First-principles data

diamond-cubic germanium by PET-MAD-S 1.6 (machine-learned potential) -> energy relative to the lonsdaleite structure -18.26 meV/atom
orthorhombic BaBr2 (Pnma) by GGA-PBEsol -> volume 32.7 Å³ per atom [experiment: volume 33.90 Å³/atom (diffraction)]